compound; symmetry; case; lab value; functional; remark; result
Zn2InAl3O8; R-3m; -; -; WC; -; hole conductivity effective mass (directional harmonic mean) 1.792 m_0
Pt2Ge; P63/mmc; -; -; PBE; -; DOS within ~0.2 eV of E_F 0.534 states/eV per atom
Ag2ZnSiH8; P3m1; -; -; PBE; -; volume per atom 14.8 Å3/atom
ZrTi3Si4; Cmc21; -; -; PET-OMat-S (machine-learned potential); -; volume per atom 15.7 Å3/atom
MnIrAl2; P4/mmm; -; -; SevenNet-0 (machine-learned potential); without LO-TO splitting; highest-frequency Γ mode without LO–TO splitting 307 cm⁻¹
WTe2; -; nanosheet; -; r2SCAN; -; electron affinity (EA) 3.75 eV
Ge2SiN4; R3m; +3% biaxial strain in the (11-20) plane; -; PBEsol; -; "strain energy 30.55 meV per atom; average in-plane stress (tensile positive) 16.60 GPa"
spinel CdCr2S4; Fd-3m; -0.5% biaxial strain in the (001) plane; unstrained CdCr2S4 (normal cubic spinel, Fd-3m): ordered moment = 3 μB (single crystal, for Cr, 2 K, SQUID magnetometry); PBE; -; "maximum site-projected spin moment 2.716 μ_B; strain energy 0.297 meV per atom; average in-plane stress (tensile positive) -0.488 GPa"
TiNbWC3; P3m1; -; -; MACE-MPA-0 (machine-learned potential); without LO-TO splitting; highest-frequency Γ mode without LO–TO splitting 635 cm⁻¹
Sc4AlN5; R-3m; -; -; PET-MAD-S 1.6 (machine-learned potential); -; formation energy -2.04 eV atom⁻¹
SrPbTiSnO6; Pmm2; -; -; HSE03; -; calculated direct gap E_g,dir 3.948 eV
SrCdPF; P4/nmm; on the lattice of BaCdPF; -; B3LYP; -; calculated VBM–CBM gap 2.05 eV
WTiV2O8; P2/m; at 2 GPa; -; PBE; -; magnetic moment 0.28 μ_B/atom
Mn2P2S3Se3; R3; +1% biaxial strain in the (0001) plane, other dimensions held; unstrained MnPS1.5Se1.5 (alloy, layered rhombohedral, MnPSe3 type, R-3): ordered moment = 4.37 μB (for Mn, 15 K, neutron magnetic PDF); HSE06; -; "calculated direct gap E_g,dir 2.634 eV; maximum site-projected spin moment 4.474 μ_B"
NiCuAl; Imm2; -; -; PBEsol; -; calculated VBM–CBM gap 0.00 eV
TaW2Si6; C222; -; -; PET-OMat-S (machine-learned potential); -; volume per atom 14.0 Å3/atom
Al2PbGeI2; -; nanosheet; -; PBE; doubtful; work function 4.00 eV
CoFe; Pm-3m; -; volume = 11.66 Å³/atom (diffraction); PBEsol; doubtful; volume per atom 10.2 Å3/atom
InNbCS; R3m; -; -; PET-OMat-S (machine-learned potential); -; "Voigt–Reuss–Hill shear modulus 44.98 GPa; Hill-averaged Young's modulus 107.3 GPa; C11 177.4 GPa; C12 42.82 GPa; C13 15.16 GPa; C33 76.35 GPa"
B-Nb2O5; C2/c; -1% uniaxial strain along [100]; unstrained Nb2O5 (C2/c): volume = 11.91 Å³/atom (diffraction); SevenNet-0 (machine-learned potential); -; volume per atom 12.7 Å3/atom
Pb3Si7; R3m; -; -; PET-MAD-S 1.6 (machine-learned potential); -; formation energy 0.37 eV atom⁻¹
Pb3SnS4; Cmmm; -; -; LDA; -; volume per atom 24.1 Å3/atom
VMoC2; P4/mmm; on the lattice of VNbC2; -; PBE; -; Debye temperature Θ_D from the average sound velocity 749.5 K
Ge2Ta2O7; Fd-3m; -; -; MACE-MPA-0 (machine-learned potential); -; bulk modulus K 147 GPa